We ran PET-OMat-S+D3(BJ) (machine-learned potential) on TiSn2SSe5 (P3m1) (-1.5% uniaxial strain along [11-20]) and found that its average volume per atom is 24 Å³/atom.

When CuCl (P63mc) is measured, a = 3.91, c = 6.42 Å (wurtzite, 298 K). When CuCl (nantokite, F-43m) is measured, the density is 4.14 g/cm³ (measured specific gravity). When wurtzite cuprous chloride is calculated with DFT-PBEsol, the ρ is 4.426 g/cm3, the avg. NN distance r_NN is 2.275 Å, the lattice constant a is 3.721 Å, the length of lattice vector c is 6.196 Å and the average distance from the Cl site to its 4 nearest neighbors is 2.294 Å.

When a two-dimensional structure of ordered W0.5Mo0.5S2 (+1.6% uniaxial strain along a shortest lattice vector) is calculated with DFT-PBEsol, the lattice constant a is 3.194 Å, the length of lattice vector b is 5.426 Å, the avg. NN distance r_NN is 2.390 Å, the out-of-plane distance between the outermost atoms is 3.110 Å, the smallest first-neighbour distance of molybdenum is 2.394 Å and the longest Mo bond length in the first coordination shell is 2.402 Å.

Measurements on HfN (NaCl type, Fm-3m) find a formation enthalpy of -369.4 kJ/mol. When HfN (P63/mmc) is calculated with DFT-PBE, the formation enthalpy is -1.7 eV atom⁻¹.

When AlMo (R-3m) is calculated with DFT-PBEsol, the ρ is 6.692 g/cm3, the avg. NN distance r_NN is 2.761 Å, the lattice constant a is 2.806 Å, the length of lattice vector c is 13.42 Å and the average distance from the Al site to its 12 nearest neighbors is 2.784 Å.

We ran DFT-PBEsol on Zr3SrO6 (P4/mmm) and found that its formation enthalpy is -2.8 eV atom⁻¹.

When InSn (P63/mmc) is calculated with PBE+D3(BJ), the average volume per atom is 29 Å³/atom.

When SbBP2 (P3m1) is calculated with rev-vdW-DF2, the lattice constant a is 3.367 Å, the length of lattice vector c is 24.43 Å, the ρ is 4.039 g/cm3, the avg. NN distance r_NN is 2.208 Å, the smallest first-neighbour distance of phosphorus is 1.944 Å and the longest P bond length in the first coordination shell is 2.557 Å.

When ordered MoS0.75SeTe0.25 (Cm) (+0.8% uniaxial strain along [010]) is calculated with r2SCAN+D3(BJ), the average volume per atom is 20 Å³/atom.

When layered lithium niobite (at 4.5 GPa) is calculated with GW (G₀W₀@PBE), the theoretical electronic band gap is 2.5 eV.

We ran DFT-PBE on AlInO3 (Cm) and found that its formation enthalpy is -2.2 eV atom⁻¹.

We ran DFT-PBE on MgHgSeTe (Pmm2) and found that its bulk modulus B is 38 GPa.

We ran DFT-PBEsol on Y2InScO6 (R3) (-3% biaxial strain in the (10-10) plane) and found that its theoretical lowest direct band-gap energy E_dir is 3.935 eV.

We ran DFT (LDA) on ReMoTe4 (P-6m2) (at 1.5 GPa) and found that its max. atomic spin moment m_s is 0.000 μ_B.

Experiment gives AgCl (Fm-3m) an electron mass of 0.3988 m_e (cyclotron resonance). When B1 silver(I) chloride is calculated with GFN1-xTB (tight binding), the effective mass of electrons is 0.74 m₀.

When ordered WS1.25Te0.75 (Pm) (at 2 GPa) is calculated with PBE+D3(BJ) (remark: doubtful: the gap is so narrow that the bands may be inverted), the effective mass of electrons is 0.43 m₀.